Simulation summary

| Crystal | Space group | System | Functional | Remark | Result | measured |
|---|---|---|---|---|---|---|
| InSe | - | 2D sheet | DFT (PBEsol) | - | ionization potential (IP) 6.02 eV | - |
| TaSbSe5 | Cmcm, #63 | - | DFT (PBEsol) | - | DOS near EF (about ±0.4 eV) 0.400 states/eV per atom | - |
| MoO3-II | P2_1/m, #11 | - | optB88-vdW | - | calculated energy gap 1.85 eV | MoO3 (orthorhombic, Pnma): band gap 3.03 eV (powder, UV-vis diffuse reflectance) |
| Ru3Rh | Pm-3m, #221 | - | r2SCAN meta-GGA | without LO-TO splitting | highest Γ-point phonon frequency 173 cm^-1 | - |
| HfNb2N3 | P-3m1 | - | DFT (PBEsol) | - | atomic volume 10.8 Å^3/atom | - |
| MgZnO2 | P3m1, #156 | +0.8% [0001] uniaxial strain | rSCAN | - | calculated energy gap 2.02 eV | Mg0.5Zn0.5O (alloy): band gap 4.5 eV (film, metastable solid solution) |
| NdTiO2S | P4/mmm | - | MACE-MPA-0 (machine-learned potential) | - | second-order elastic constant C44 22.73 GPa; Hill-averaged Poisson ratio 0.356; polycrystalline longitudinal elastic wave velocity vl 6.046 km s⁻¹; isotropic aggregate VS 2.861 km s⁻¹; ΘD (elastic) 387.7 K | - |
| W2PtNi | Pmmm, #47 | (001) in-plane biaxial strain of +0.5% | EAM (force field) | - | E(ε) − E(0) 0.598 meV atom⁻¹; avg. in-plane stress (+ = tension) 1.254 GPa | - |
| B20 NiSi | P213 | - | DFT (PBEsol) | - | atomic volume 11.2 Å^3/atom | NiSi (Pnma): volume 12.09 Å³/atom (diffraction) |
| MnSi | P2_13, #198 | in the RhSi lattice | DFT (PBE) | - | average nearest-neighbor distance 2.385 Å; average nearest-neighbor distance at the 7-coordinate Mn site 2.533 Å | - |
| wurtzite InSb | P6_3mc, #186 | +0.75% [1-100] uniaxial strain | r2SCAN meta-GGA | without LO-TO splitting | highest Γ-point phonon frequency 175 cm^-1 | unstrained InSb (zinc blende, F-43m): highest zone-centre phonon 180 cm⁻¹ (Raman spectroscopy) |
| SmCrS3 | Pnma | - | DFT (PBE) | - | heat of formation -1.69 eV per atom | - |
| Fe4Co5Pt | Cmmm, #65 | -0.5% [001] uniaxial strain | EAM (force field) | - | E(ε) − E(0) 0.156 meV atom⁻¹; longitudinal stress in uniaxial tension (+) or compression (−) -0.861 GPa | - |
| LiYNCl | R3m, #160 | - | PET-OMat-S+D3(BJ) (machine-learned potential) | - | bulk modulus K 59 GPa | - |
| C15 ZrZn2 | Fd-3m, #227 | - | optB88-vdW | - | atomic volume 16.4 Å^3/atom | volume 16.86 Å³/atom (diffraction) |
| ScPb2TaO6 | Amm2, #38 | - | MACE-MPA-0 (machine-learned potential) | - | atomic volume 14.3 Å^3/atom | - |